Simulation summary

Na2CaP4O12 (P4/nbm) was studied in a calculation of Ce³⁺'s light (PBEsol ΔSCF and a learned potential's force constants), where its width of each of the two Ce³⁺ emission bands at 300 K equals 134 meV.

The (0 0 1) surface of CsAu3Ga2Sb2 (cesium gold gallium antimonide) (P-4m2) (a different cut) was studied in r2SCAN+rVV10, where its γ_surf equals 0.5 J m-2.

The (001) surface of GdRu2P2 (I4/mmm) was studied in PET-MAD (on structures that it relaxed, not DFT), where its dissociative adsorption barrier of gas-phase H2 (MLIP, on MLIP-relaxed structures) equals 0.14 eV and its MLIP activation barrier Ea for dissociation of adsorbed H2 at MLIP-optimized geometries equals 0.30 eV.

Within r2SCAN+rVV10, Li3ErCl6 (P321) is found to have a density ρ of 3.21 g/cm3 and an energy above the lowest-energy combination of other phases of 8 meV per atom.